Simulation summary

Rh₂Pt in I4/mmm, no. 139 by r2SCAN+SOC => V/N 14.3 Å³/atom
CoCuSn2 in P-3m1 by PET-OMat-S (machine-learned potential) => V/N 18.1 Å³/atom
InGa₃PAs₃ in R3m, no. 160 by r2SCAN+D4 => V/N 23.2 Å³/atom
Zr₄CuNi in I422, no. 97 by MACE-MPA-0 (machine-learned potential) => V/N 19.0 Å³/atom
Ag₂AlTe₃ in Cc, no. 9 by r2SCAN => V/N 30.9 Å³/atom
Hf3PtSe8 in C2/m by PET-OMAD-S+D3(BJ) (machine-learned potential) => V/N 21.9 Å³/atom
SrNi₃ in R3̄m, no. 166 by r2SCAN => V/N 15.4 Å³/atom
TiMnCoGe in F4̄3m, no. 216 by r2SCAN => V/N 12.0 Å³/atom
Y₅RuAg₄ in P4/mmm, no. 123 by PBEsol => V/N 22.1 Å³/atom
Au₅Ag₄In₂ in Pbam, no. 55 by PBEsol => V/N 18.1 Å³/atom
V₂RhC in R3m, no. 160 by MACE-MPA-0 (machine-learned potential) => V/N 11.9 Å³/atom
Ta₃Mn in P4/mmm, no. 123 by PBEsol => V/N 15.8 Å³/atom
Ag₄Cu₃Al in R3m, no. 160 by r2SCAN => V/N 15.0 Å³/atom
hexagonal diamond silicon by PET-MAD-S 1.6 (machine-learned potential) => V/N 20.2 Å³/atom; vs measured: Si (Fd-3m): volume 20.02 Å³/atom (298 K, diffraction)
K₂FeRuO₆ in R3̄m, no. 166 by PET-OMat-S (machine-learned potential) => V/N 12.6 Å³/atom
Pb₃SnS₄ in R3̄m, no. 166 by PBEsol => V/N 25.2 Å³/atom
FePt₃Ga in C2/c, no. 15 by PBEsol => V/N 14.3 Å³/atom
SrCaYO₃ in C2/m, no. 12 by HSE06 => V/N 14.7 Å³/atom
V₆Mo₂Mn in C2/m, no. 12 by PBEsol => V/N 13.1 Å³/atom
SrMgAg in P4/nmm, no. 129 by PBEsol => V/N 27.5 Å³/atom
MoCo₃ in Pmmn, no. 59 by EAM (force field) (remark: doubtful: it relaxed to a cell whose proportions differ from the given one's by over 8%) => V/N 12.1 Å³/atom; vs measured: MoCo3 (P63/mmc): volume 11.69 Å³/atom (diffraction)
SrRh₃Zn₂ in P6/mmm, no. 191 by BEEF-vdW => V/N 18.3 Å³/atom
Li₂B₂SeS₃ in C2, no. 5 by PBEsol => V/N 15.2 Å³/atom
As₄SO₃ in P1, no. 1 by r2SCAN+D3(BJ) => V/N 18.7 Å³/atom